Relaxed structures from a DFT study of interstitial Li in PbS (Fm-3m)

They can include metastable forms and reference structures, such as a clean host or a free molecule. Learned potentials proposed many of the starting structures, and made any amorphous part.

A periodic cell (LiPb27S27, charge +1), relaxed in r2SCAN+rVV10:
55
Lattice="8.9129 0 -8.9129 0 8.9129 -8.9129 8.9129 8.9129 0" pbc="T T T"
Pb 11.881 11.879 -17.807
Pb 14.86 14.858 -17.802
S 8.91 8.909 -14.853
Pb 11.878 8.931 -14.861
Pb 8.933 11.877 -14.859
Pb 17.8 14.855 -14.859
Pb 14.855 17.797 -14.857
S 11.931 11.947 -14.814
S 14.815 14.787 -14.816
Li 13.367 13.389 -13.364
S 8.949 5.945 -11.878
Pb 8.919 8.912 -11.883
S 11.882 8.853 -11.881
Pb 14.862 8.935 -11.878
S 5.956 8.969 -11.871
S 8.88 11.879 -11.878
S 14.812 11.949 -11.93
Pb 17.804 11.879 -11.881
S 11.926 14.787 -11.926
Pb 8.937 14.859 -11.879
Pb 11.881 17.796 -11.886
Pb 6.099 6.105 -11.729
Pb 11.731 11.722 -11.733
S 11.88 5.944 -8.95
Pb 8.916 0.003 -8.911
S 8.913 2.973 -8.915
S 5.947 5.947 -8.878
Pb 8.911 5.937 -8.914
S 2.973 8.91 -8.918
Pb 5.943 8.914 -8.908
S 8.914 8.907 -8.913
Pb 11.884 8.909 -8.918
S 14.856 8.91 -8.91
S 5.947 11.88 -8.946
Pb 8.914 11.876 -8.911
S 11.878 11.876 -8.882
Pb 14.86 11.879 -8.931
S 8.912 14.852 -8.912
Pb 11.876 14.856 -8.939
Pb 11.723 6.093 -6.105
Pb 6.093 11.723 -6.093
S 5.953 2.94 -5.953
S 2.958 5.971 -5.957
S 11.869 8.963 -5.958
Pb 2.996 2.998 -5.916
Pb 5.914 5.912 -5.916
S 8.876 5.944 -5.948
S 5.946 8.854 -5.947
Pb 8.906 8.907 -5.942
S 8.946 11.877 -5.948
S 2.963 2.939 -2.964
Pb 5.918 3.002 -2.995
Pb 2.996 5.913 -2.998
S 5.958 5.974 -2.957
S 8.918 8.911 -2.971

A periodic cell (LiPb64S64, charge +1), relaxed in r2SCAN+rVV10:
129
Lattice="-11.8838 0 11.8838 0 11.8838 11.8838 -11.8838 11.8838 0" pbc="T T T"
Pb -5.933 2.973 2.973
S -2.972 2.972 2.97
Pb -8.909 5.949 2.991
S -5.939 5.94 2.958
Pb -2.973 5.933 2.972
Pb -11.884 8.923 2.971
S -8.918 8.917 2.958
Pb -5.95 8.908 2.992
S -11.885 11.885 2.97
Pb -8.923 11.883 2.97
Pb -8.907 2.993 5.947
S -5.94 2.958 5.939
Pb -2.974 2.973 5.932
Pb -11.864 5.949 5.946
Pb -5.934 5.933 5.932
S -2.959 5.94 5.938
S -11.897 8.916 5.937
Pb -8.923 8.922 5.932
Pb -2.993 8.908 5.948
S -14.866 11.874 5.943
Pb -11.884 11.883 5.932
S -8.917 11.898 5.937
Pb -5.95 11.863 5.948
S -11.875 14.866 5.942
S -8.902 5.955 5.953
S -5.953 8.902 5.952
Pb -11.882 2.973 8.921
S -8.916 2.958 8.915
Pb -5.948 2.994 8.906
S -11.896 5.939 8.916
Pb -8.923 5.933 8.921
Pb -2.992 5.949 8.907
S -5.954 5.955 8.9
S -14.815 8.93 8.929
Pb -11.863 8.908 8.905
S -8.902 8.901 8.901
Pb -5.934 8.923 8.921
S -2.959 8.917 8.917
S -17.808 11.926 8.93
Pb -14.821 11.917 8.914
S -11.876 11.878 8.908
Pb -8.906 11.862 8.905
S -5.939 11.897 8.916
Pb -2.972 11.883 8.921
Pb -11.917 14.823 8.913
S -8.929 14.813 8.928
S -14.862 14.863 8.909
S -11.924 17.811 8.928
Pb -17.658 9.081 9.081
Pb -9.078 17.659 9.077
Pb -14.857 2.974 11.882
S -11.884 2.971 11.883
Pb -8.923 2.973 11.881
S -14.866 5.944 11.872
Pb -11.883 5.933 11.881
S -8.917 5.94 11.895
Pb -5.947 5.949 11.863
S -17.81 8.93 11.923
Pb -14.822 8.915 11.917
S -11.877 8.91 11.875
Pb -8.906 8.908 11.862
S -5.938 8.917 11.896
Pb -2.972 8.923 11.883
S -20.796 11.874 11.872
Pb -17.825 11.917 11.918
S -14.852 11.888 11.887
Pb -11.886 11.887 11.885
S -8.91 11.878 11.875
Pb -5.933 11.883 11.883
S -2.971 11.885 11.883
Pb -8.915 14.823 11.916
S -17.83 14.863 11.877
Pb -14.854 14.854 11.885
S -11.887 14.853 11.886
S -5.944 14.866 11.874
S -14.862 17.831 11.876
Pb -11.916 17.826 11.915
S -8.929 17.811 11.922
S -11.874 20.796 11.872
Pb -11.918 8.915 14.82
S -8.93 8.929 14.814
Pb -8.915 11.917 14.819
Pb -17.825 14.824 14.822
S -17.811 17.811 14.815
Pb -14.825 17.826 14.823
Pb -11.883 2.973 14.856
S -11.873 5.944 14.865
S -14.863 8.91 14.862
S -17.83 11.878 14.863
Pb -14.854 11.887 14.852
S -11.888 11.888 14.85
S -5.944 11.874 14.865
Pb -2.974 11.883 14.856
S -20.796 14.866 14.863
S -14.852 14.853 14.851
Pb -11.886 14.854 14.852
S -8.91 14.863 14.861
Pb -20.796 17.828 14.877
S -11.877 17.831 14.861
Pb -17.829 20.796 14.878
S -14.867 20.796 14.865
Pb -9.082 9.08 17.656
Pb -17.663 17.66 17.662
S -11.925 8.93 17.808
S -14.864 11.878 17.829
Pb -11.919 11.917 17.823
S -8.931 11.926 17.807
S -17.811 14.813 17.81
Pb -14.823 14.823 17.824
Pb -20.796 14.878 17.827
S -11.878 14.863 17.828
Pb -23.745 17.828 17.826
S -14.816 17.811 17.81
Pb -14.88 20.796 17.827
Pb -17.83 23.744 17.828
S -20.747 17.879 17.874
S -17.876 20.746 17.875
Li -19.313 19.321 19.313
S -17.876 17.879 20.746
S -20.747 20.746 20.746
S -11.873 11.874 20.794
Pb -17.828 14.879 20.795
S -14.865 14.866 20.795
Pb -14.878 17.828 20.795
Pb -23.744 20.796 20.794
Pb -20.794 23.744 20.792
Pb -17.827 17.828 23.744
Pb -20.796 20.796 23.742
Pb -11.882 11.882 23.765

A periodic cell (LiPb27S27, charge +1), relaxed in HSE06:
55
Lattice="8.9129 0 -8.9129 0 8.9129 -8.9129 8.9129 8.9129 0" pbc="T T T"
Pb 11.88 11.873 -17.808
Pb 14.868 14.859 -17.803
S 8.908 8.909 -14.854
Pb 11.876 8.927 -14.863
Pb 8.931 11.874 -14.859
Pb 17.8 14.856 -14.868
Pb 14.855 17.803 -14.857
S 11.932 11.956 -14.809
S 14.811 14.784 -14.809
Li 13.368 13.39 -13.364
S 8.936 5.946 -11.882
Pb 8.912 8.913 -11.884
S 11.877 8.866 -11.878
Pb 14.861 8.933 -11.876
S 5.956 8.953 -11.872
S 8.899 11.877 -11.879
Pb 17.804 11.876 -11.879
S 14.808 11.956 -11.932
S 11.93 14.783 -11.927
Pb 8.935 14.858 -11.872
Pb 11.883 17.804 -11.885
Pb 6.102 6.102 -11.724
Pb 11.734 11.725 -11.732
S 8.911 2.969 -8.912
S 5.946 5.946 -8.893
Pb 8.909 5.938 -8.914
S 11.88 5.945 -8.935
Pb 0.001 8.91 -8.912
S 2.972 8.906 -8.919
Pb 5.941 8.911 -8.915
S 8.914 8.912 -8.913
Pb 11.885 8.913 -8.911
S 14.855 8.912 -8.908
S 5.948 11.877 -8.929
Pb 8.915 11.884 -8.912
S 11.877 11.877 -8.9
Pb 14.859 11.877 -8.934
S 8.916 14.853 -8.914
Pb 11.873 14.855 -8.938
Pb 11.724 6.098 -6.103
Pb 6.092 11.728 -6.089
S 5.949 2.942 -5.95
S 2.962 5.965 -5.952
S 11.872 8.95 -5.956
Pb 2.987 2.982 -5.926
Pb 5.921 5.923 -5.926
S 8.893 5.944 -5.944
S 5.949 8.867 -5.949
Pb 8.915 8.911 -5.943
S 8.93 11.876 -5.949
S 2.966 2.943 -2.969
Pb 5.926 2.986 -2.987
Pb 2.989 5.923 -2.993
S 5.953 5.969 -2.963
S 8.918 8.909 -2.972

A periodic cell (LiPb27S27, net moment 1 μB), relaxed in HSE06:
55
Lattice="8.9129 0 -8.9129 0 8.9129 -8.9129 8.9129 8.9129 0" pbc="T T T"
Pb 11.88 11.879 -17.809
Pb 14.867 14.857 -17.799
S 8.906 8.915 -14.853
Pb 11.874 8.918 -14.865
Pb 8.929 11.879 -14.859
Pb 17.795 14.853 -14.868
Pb 14.849 17.79 -14.858
S 11.932 11.955 -14.81
S 14.811 14.784 -14.804
Li 13.373 13.399 -13.362
S 8.95 5.946 -11.885
Pb 8.914 8.907 -11.885
S 11.88 8.872 -11.88
Pb 14.862 8.924 -11.877
S 5.956 8.964 -11.871
S 8.896 11.87 -11.878
Pb 17.802 11.88 -11.881
S 14.809 11.956 -11.931
S 11.936 14.784 -11.928
Pb 8.942 14.857 -11.873
Pb 11.881 17.787 -11.891
Pb 6.116 6.101 -11.71
Pb 11.735 11.733 -11.731
S 8.911 2.969 -8.915
S 5.942 5.947 -8.877
Pb 8.911 5.944 -8.915
S 11.888 5.944 -8.944
S 2.973 8.915 -8.921
Pb 5.941 8.907 -8.913
S 8.915 8.925 -8.912
Pb 11.884 8.906 -8.915
S 14.854 8.92 -8.908
S 5.948 11.871 -8.93
Pb 8.916 11.891 -8.911
S 11.874 11.864 -8.896
Pb 14.857 11.881 -8.937
S 8.914 14.854 -8.913
Pb 11.872 14.852 -8.946
Pb 8.911 17.817 -8.915
Pb 11.71 6.09 -6.117
Pb 6.094 11.734 -6.09
S 5.951 2.93 -5.952
S 2.958 5.97 -5.956
S 11.868 8.96 -5.96
S 8.932 11.865 -5.951
Pb 2.99 2.994 -5.923
Pb 5.918 5.919 -5.919
S 8.881 5.943 -5.94
S 5.947 8.871 -5.947
Pb 8.912 8.904 -5.943
S 2.962 2.93 -2.965
Pb 5.925 2.997 -2.989
Pb 2.995 5.918 -2.996
S 5.96 5.974 -2.956
S 8.919 8.919 -2.973

A periodic cell (LiPb27S27, charge +1), relaxed in DD-RSH-CAM:
55
Lattice="8.9129 0 -8.9129 0 8.9129 -8.9129 8.9129 8.9129 0" pbc="T T T"
Pb 11.88 11.873 -17.807
Pb 14.868 14.858 -17.802
S 8.907 8.908 -14.854
Pb 11.877 8.929 -14.863
Pb 8.932 11.874 -14.859
Pb 17.8 14.855 -14.868
Pb 14.854 17.802 -14.856
S 11.933 11.958 -14.808
S 14.81 14.782 -14.809
Li 13.368 13.391 -13.364
S 8.938 5.946 -11.883
Pb 8.912 8.913 -11.884
S 11.878 8.862 -11.878
Pb 14.861 8.935 -11.877
S 5.956 8.956 -11.872
S 8.897 11.878 -11.88
Pb 17.803 11.876 -11.879
S 14.807 11.958 -11.933
S 11.931 14.781 -11.928
Pb 8.936 14.857 -11.872
Pb 11.884 17.803 -11.886
Pb 6.101 6.102 -11.725
Pb 11.736 11.726 -11.735
S 8.911 2.969 -8.912
S 5.945 5.945 -8.891
Pb 8.909 5.938 -8.914
S 11.882 5.944 -8.937
Pb 0.001 8.91 -8.912
S 2.972 8.906 -8.919
Pb 5.94 8.911 -8.915
S 8.914 8.912 -8.913
Pb 11.885 8.913 -8.911
S 14.855 8.911 -8.908
S 5.947 11.879 -8.931
Pb 8.915 11.884 -8.912
S 11.878 11.877 -8.899
Pb 14.859 11.877 -8.935
S 8.916 14.853 -8.914
Pb 11.874 14.855 -8.938
Pb 11.725 6.097 -6.102
Pb 6.09 11.728 -6.088
S 5.949 2.94 -5.95
S 2.961 5.967 -5.953
S 11.872 8.954 -5.956
Pb 2.987 2.983 -5.926
Pb 5.921 5.921 -5.926
S 8.89 5.944 -5.943
S 5.949 8.863 -5.949
Pb 8.915 8.911 -5.943
S 8.932 11.877 -5.948
S 2.965 2.941 -2.969
Pb 5.926 2.987 -2.987
Pb 2.989 5.922 -2.993
S 5.953 5.971 -2.962
S 8.919 8.908 -2.972

A periodic cell (LiPb27S27, net moment 1 μB), relaxed in DD-RSH-CAM:
55
Lattice="8.9129 0 -8.9129 0 8.9129 -8.9129 8.9129 8.9129 0" pbc="T T T"
Pb 11.88 11.878 -17.815
Pb 14.861 14.857 -17.8
S 8.908 8.916 -14.853
Pb 11.877 8.918 -14.862
Pb 8.924 11.878 -14.859
Pb 17.796 14.855 -14.862
Pb 14.851 17.792 -14.857
S 11.926 11.947 -14.816
S 14.815 14.787 -14.809
Li 13.37 13.394 -13.364
S 8.961 5.942 -11.886
Pb 8.916 8.907 -11.883
S 11.884 8.861 -11.883
Pb 14.86 8.923 -11.88
S 5.953 8.979 -11.873
S 8.883 11.874 -11.88
Pb 17.806 11.88 -11.88
S 14.812 11.951 -11.927
S 11.933 14.787 -11.923
Pb 8.94 14.857 -11.878
Pb 11.881 17.791 -11.889
Pb 6.115 6.112 -11.715
Pb 11.733 11.727 -11.735
S 11.886 5.939 -8.957
S 8.911 2.971 -8.914
S 5.941 5.944 -8.867
Pb 8.909 5.943 -8.916
Pb 0.003 8.912 -8.91
S 2.974 8.915 -8.919
Pb 5.943 8.909 -8.91
S 8.915 8.922 -8.912
Pb 11.884 8.903 -8.919
S 14.857 8.918 -8.91
S 5.946 11.875 -8.943
Pb 8.915 11.885 -8.911
S 11.876 11.87 -8.883
Pb 14.859 11.881 -8.931
S 8.914 14.854 -8.913
Pb 11.878 14.856 -8.943
Pb 11.712 6.088 -6.117
Pb 6.092 11.729 -6.091
S 2.958 5.967 -5.955
S 11.869 8.968 -5.959
S 5.95 2.932 -5.949
Pb 2.995 2.998 -5.917
Pb 5.916 5.916 -5.915
S 8.87 5.94 -5.941
S 5.944 8.862 -5.944
Pb 8.906 8.904 -5.944
S 8.945 11.87 -5.95
S 2.965 2.932 -2.965
Pb 5.922 3.004 -2.99
Pb 2.998 5.915 -2.998
S 5.957 5.968 -2.958
S 8.917 8.917 -2.969
